Fe2Co [P-3m1], +3% biaxial strain in the (0001) plane, other dimensions held by HSE06 hybrid DFT -> computed VBM–CBM gap 0.0 eV
tetragonal GeSi$_{3}$C$_{4}$ [P$\bar{4}$m2, No. 115], uniaxial strain ε = -1.5% along [001] by GGA-PBEsol -> energy difference ΔE with respect to the unstrained lattice 2.220 meV/atom, uniaxial tensile stress (negative in compression) -4.362 GPa
A15 Nb$_{3}$Pt [Pm$\bar{3}$n, No. 223] by OFR2 -> ΔE$_{f}$ -0.4 eV/atom
rhombohedral H$_{4}$SnNI$_{3}$ [R3, No. 146] by r2SCAN+rVV10 -> ΔE$_{f}$ -0.6 eV/atom
monoclinic OsAlO$_{4}$ [P2$_{1}$/c, No. 14] by PBEsol+SOC -> DOS within ~0.4 eV of E$_{F}$ 0.503 states/eV per atom, maximum site-projected spin moment 0.291 μB, largest single-atom μ$_{orb}$ (magnitude) 0.017 μB
monoclinic Mn$_{3}$FeAu$_{2}$C$_{2}$ [Pm, No. 6] by rev-vdW-DF2 -> magnetic moment 1.2 μ_B/atom
B3 magnesium telluride, uniaxial strain ε = +0.8% along [001] by r2SCAN meta-GGA -> volume 34 Å^3/atom; vs measured: unstrained MgTe (P63mc): volume 33.00 Å³/atom (diffraction)
rhombohedral Ge$_{3}$C [R3m, No. 160] by PET-OMat-S (machine-learned potential) -> lowest Γ-point phonon frequency excluding acoustic modes (imaginary reported as negative) 87.31 cm^-1